Simulation summary

Crystal  Symmetry  System  Method  Remark  Volume [A^3/atom]  observed
orthorhombic GaCd2AgS4  Pmn2_1  -1.5% biaxial strain in the (001) plane  MACE-MPA-0 (machine-learned potential)  -  23.9  unstrained GaCd2AgS4 (Pmn21): volume = 23.30 Å³/atom (293 K, diffraction)
rhombohedral Mn2CdMgTe4  R3m  -  r2SCAN  not the ground state  33.4  -
4H-germanium  -  +3% uniaxial strain along [0001]  LAK  -  24.9  unstrained Ge (Fd-3m): volume = 22.64 Å³/atom (298 K, diffraction)
tetragonal GeSc2Te4  I-4m2  -  r2SCAN  -  29.2  -
tetragonal RuMo3V4  P4/mmm  -  r2SCAN  -  14.1  -
tetragonal CuCoLa2Mg  P4/mmm  -  mBEEF  -  25.5  -
rhombohedral Mg2SrAs2O8  R-3  -  HSE06  -  12.4  -
ZrMnRhGe  F-43m  -  PBEsol  -  14.3  -
trigonal ordered CdS0.5Se0.5  P3m1  -  r2SCAN  -  27.2  -
monoclinic VKSe2O8  C2/m  -  r2SCAN  -  15.0  -
tetragonal Ni2Pd2GeSi  P4mm  -  r2SCAN  -  13.0  -
WP  I41md  -  rMS-RPBEl  -  14.4  WP (Pnma): volume = 14.39 Å³/atom (diffraction)
rhombohedral Mg3HgSTe3  R3m  -  PBEsol  -  30.8  -
trigonal Zr3TiC2Sn2  P3m1  +2.4% uniaxial strain along [11-20]  HSE06  -  17.3  -
orthorhombic AgCaSb  Pnma  -  HSE06  -  25.2  volume = 24.75 Å³/atom (diffraction)
monoclinic BiLuSi2O7  C2  -  PBEsol  -  13.2  -